Simulation summary

Ga4NP3 in P-4m2
functional: DFT (PBEsol)
computed direct band gap: 0.507 eV

NaMgAgF6 in P312
functional: r2SCAN meta-GGA
remark: doubtful: a missing or small moment may come from starting with too little spin, or none
electronic DOS in a window of about ±0.2 eV centered on the Fermi energy: 1.127 states/eV per atom

Ag3Pd in Pm-3m
functional: PET-OMAD-S (machine-learned potential)
atomic volume: 16.0 A^3/atom

WC-type zirconium monotelluride, +1.5% [11-20] uniaxial strain
functional: WC
electronic DOS in a window of about ±0.2 eV centered on the Fermi energy: 0.171 states/eV per atom
average band velocity magnitude at EF: 2.575 10⁵ m/s
E_strain: 1.503 meV/atom
uniaxial stress (tension positive): 1.368 GPa

YTi2N3 in I4/mmm, 6 GPa
functional: DFT-LDA
atomic volume: 10.5 A^3/atom

RuNi in Pmmn
functional: PBEsol+DMFT
largest paramagnetic-state d-shell local moment at long times: 0.134 μ_B
max. d-shell μ_inst: 1.573 μ_B
quasiparticle mass enhancement factor m*/mb: 1.471

BiGaF6 in R-3, +1% (11-20) biaxial strain, out-of-plane dimension fixed
functional: HSE06 hybrid DFT
lowest ω_opt(Γ) (< 0 if imaginary): 67.54 cm⁻¹

KRb3BrCl3F4 in Amm2
functional: DFT-LDA
CBM effective mass: 1.21 m₀

PbZnO2 in Pnma, 8 GPa
functional: PET-OMat-S (machine-learned potential)
atomic volume: 13.7 A^3/atom

CaRuRhP2 in I-4m2
functional: LAK
E_f: -0.96 eV/atom

NbMo5PtCu in Pmm2
functional: HSE06 hybrid DFT
remark: doubtful: it includes the strain energy of another functional's geometry
E_f: 0.04 eV/atom

CsRb2LiF4 in Imm2
functional: HSE06 hybrid DFT
atomic volume: 20.8 A^3/atom

TaSnSSe3 in P3m1, +3% [11-20]/[1-100] shear strain
functional: HSE06+D3(BJ)
computed VBM–CBM gap: 0.00 eV

YGaCO in R-3m, -4.5% [1-100] uniaxial strain
functional: DFT (PBEsol)
computed VBM–CBM gap: 0.48 eV

Co2AuSn2 in P3m1, 3 GPa
functional: r2SCAN meta-GGA
lattice parameter along the a axis: 4.265 angstrom
c-axis lattice parameter: 5.298 angstrom
mass per unit volume: 10.99 g/cm^3
average distance from each atom to its closest neighbor: 2.557 angstrom
average Co-site bond length (11 nearest neighbors): 2.702 angstrom

Nb3IrNi2 in P4/mmm
functional: HISS
computed VBM–CBM gap: 0.00 eV

beta-beryllia, (110) in-plane biaxial strain of +1.5%
functional: DFT (PBEsol)
remark: without LO-TO splitting
maximum zone-center phonon frequency (no LO-TO splitting): 946 cm⁻¹
lab value: unstrained BeO (bromellite, P63mc): highest zone-centre phonon = 1097 cm⁻¹ (Raman)

InGaS2Se in Cm
functional: DFT (PBEsol)
remark: without LO-TO splitting
maximum zone-center phonon frequency (no LO-TO splitting): 321 cm⁻¹

Sr3Ti2ZrO9 in P-3m1, (0001) in-plane biaxial strain of +2.4%
functional: rigid-ion Morse (force field)
E_strain: 14.85 meV/atom
half-trace of the in-plane stress tensor (compression negative): 7.487 GPa

TiPt2Se4Te2 in P-3m1, -2% uniaxial strain along [11-20]
functional: rVV10
lowest ω_opt(Γ) (< 0 if imaginary): 24.83 cm⁻¹

NaGaGeSe4 in I-4
functional: r2SCAN meta-GGA
CBM effective mass: 0.37 m₀

anti-CdCl2-type diyttrium carbide
functional: DFT (PBEsol)
electronic DOS in a window of about ±0.2 eV centered on the Fermi energy: 0.932 states/eV per atom
average band velocity magnitude at EF: 2.288 10⁵ m/s

TiNiGa in P-62m, (10-10) in-plane biaxial strain of +0.5%
functional: DFT (PBEsol)
remark: without LO-TO splitting
maximum zone-center phonon frequency (no LO-TO splitting): 271 cm⁻¹

RaSrMgMoO6 in F-43m
functional: PET-MAD-S 1.6 (machine-learned potential)
remark: without LO-TO splitting
maximum zone-center phonon frequency (no LO-TO splitting): 741 cm⁻¹

InAlP2 in P-4m2, (001) in-plane biaxial strain of +1%
functional: r2SCAN meta-GGA
computed direct band gap: 2.099 eV
lab value: Al0.5In0.5P (alloy, F-43m): smallest direct gap = 2.69 eV (film, 5 K)

TiTaAlC in P63mc
functional: BEEF-vdW
E_f: -0.68 eV/atom

In2Ge2Ga2TeSe5 in Amm2
functional: WC
computed VBM–CBM gap: 0.00 eV

B7N4Sb3 in I-4m2
functional: HSEsol
computed VBM–CBM gap: 0.00 eV

La4N2S3 in C2/c, +3% [010] uniaxial strain
functional: DFT (PBEsol)
remark: without LO-TO splitting
maximum zone-center phonon frequency (no LO-TO splitting): 530 cm⁻¹

ScMgAl in Imma
functional: DFT (PBEsol)
atomic volume: 20.0 A^3/atom

BaMgAl3 in I-4m2
functional: PET-OMAD-S (machine-learned potential)
atomic volume: 24.5 A^3/atom

Rb2MoO2S2 in C2/c
functional: HSE12s
atomic volume: 26.6 A^3/atom